Simulation summary

LiPdGa2 (Fm-3m), +2.4% biaxial strain in the (001) plane by DFT (PBE) → lowest zone-center optical phonon frequency (negative if imaginary) 127.1 1/cm
ZrSSe, 2D form, on the lattice of PtSSe by WC (remark: doubtful) → E_vac − E_VBM 5.71 eV
Sb4SeTe5 (C2/m, monoclinic) by PBE+D3(BJ) → enthalpy of formation -0.15 eV atom⁻¹
MoWS2Se2 (P3m1, trigonal) by PET-OMAD-S (machine-learned potential) (remark: doubtful: it includes the strain energy of another functional's geometry) → enthalpy of formation -0.79 eV atom⁻¹
tantalum nitride (P-62m, hexagonal) by revTPSS → cell volume per atom 11.4 Å3/atom; vs experiment: volume 11.34 Å³/atom (diffraction)
Ga5PAs4 (I-4, tetragonal), +0.75% biaxial strain in the (001) plane by DFT (PBE) → total energy per atom referenced to zero strain 0.877 meV per atom, direction-averaged in-plane stress σ_ip (positive for tension) 0.816 GPa
WMoN2 (P63/mmc), -0.75% uniaxial strain along [0001] by DFT (PBE) → near-Fermi-level density of states (DOS, window half-width ≈ 0.2 eV) 0.351 states/eV per atom
In7AlP7As (Pm, monoclinic), +1.5% biaxial strain in the (001) plane by DFT (r2SCAN) → unit-cell edge length a 7.302 Å, lattice parameter b 4.215 Å, c 13.67 Å, density ρ 4.501 g/cm^3, average nearest-neighbor distance ⟨d_NN⟩ 2.525 Å, shortest In–X distance (X in the first shell) 2.537 Å
fluorite-type cobalt disilicide by DFT (PBEsol) → lowest zone-center optical phonon frequency (negative if imaginary) 340.2 1/cm
Li2MnFeO4 (I-4m2, tetragonal), -1% uniaxial strain along [110] by DFT (PBE) → unit-cell edge length a 4.056 Å, c 8.661 Å, density ρ 4.397 g/cm^3, average nearest-neighbor distance ⟨d_NN⟩ 2.001 Å, shortest Li–X distance (X in the first shell) 2.030 Å, longest Li bond length in the first coordination shell 2.240 Å
Mg2AsI (R3m, rhombohedral), +1.5% biaxial strain in the (0001) plane by PET-OMAD-S (machine-learned potential) (remark: without LO-TO splitting) → highest optical phonon frequency at Γ 337 1/cm
ScInAl2O6 (P-3m1, trigonal), at 9 GPa by TPSS → calculated bandgap 3.32 eV